DFT results

Compound  Space group  Case  Theory  Result  lab value
rhombohedral Be2HgZnS4  R3m, No. 160  -  PET-MAD-S 1.6+D3(BJ) (machine-learned potential)  C44 32.58 GPa; ν_VRH 0.297; polycrystalline longitudinal elastic wave velocity v_l 5.160 km s⁻¹; polycrystalline transverse sound velocity 2.772 km s⁻¹; θ_D^el 351.6 K  -
chalcopyrite MgSiP2  -  under 1.5 GPa pressure  MN15  theoretical min. direct gap 3.125 eV  MgSiP2 (chalcopyrite, I-42d) at ambient pressure: band gap 2.34 eV (UV-vis-NIR transmittance)
orthorhombic LiTlCl2  Cmcm, No. 63  -  LDA  V/N 23.2 Å3/atom  -
tetragonal Rb2CdF4  I4/mmm, No. 139  (001) biaxial strain, ε = +0.8%  HSEsol  theoretical min. direct gap 6.868 eV  -